First-principles data

Sb$_{2}$Se$_{3}$ in Pnma by PBE+D3(BJ) => V/N 26.4 Å3/atom; vs measured: volume 27.09 Å³/atom (diffraction)
TiGeSi$_{2}$N$_{4}$O$_{2}$ in P1 by SevenNet-0 (machine-learned potential) => V/N 13.6 Å3/atom
ordered AlAs$_{0.25}$Sb$_{0.75}$ in Pmm2 by DFT (PBEsol) => V/N 27.5 Å3/atom
WHfTi$_{2}$O$_{8}$ (tungsten hafnium titanium oxide) in P2 by MACE-MPA-0 (machine-learned potential) => V/N 12.9 Å3/atom
Ni-Al compound Ni$_{3}$Al$_{4}$ in C2/m by PET-OMAD-S (machine-learned potential) => V/N 14.1 Å3/atom
L12 AgAu$_{3}$ in Pm$\bar{3}$m by MACE-MPA-0 (machine-learned potential) => V/N 18.0 Å3/atom
ordered GaP$_{0.5}$As$_{0.5}$ in C2/m by PBEsol+D3 => V/N 21.6 Å3/atom
GaInO$_{3}$ (gallium indium oxide) in R$\bar{3}$ by r2SCAN+D3(BJ) => V/N 11.0 Å3/atom; vs measured: GaInO3 (P63/mmc): volume 11.42 Å³/atom (diffraction)
beta-CoAl by DFT (PBE) => V/N 11.6 Å3/atom
AgCu2Sn in Pmn21 by DFT (PBEsol) => V/N 15.3 Å3/atom
rock salt CsH in Fm$\bar{3}$m by r2SCAN meta-GGA => V/N 32.5 Å3/atom; vs measured: volume 32.40 Å³/atom (diffraction)
Si3Ge5 in P-43m by PW91 => V/N 22.5 Å3/atom
D03 FeCo$_{3}$ by DFT (PBE) => V/N 11.2 Å3/atom
Au$_{2}$SiP$_{2}$ in Cmcm by DFT (PBEsol) => V/N 19.1 Å3/atom
ordered Sn$_{0.25}$Ge$_{0.75}$ in P$\bar{4}$m2 by DFT (PBEsol) => V/N 26.0 Å3/atom
HfS3 in P21/m by MACE-MPA-0+D3(BJ) (machine-learned potential) => V/N 19.7 Å3/atom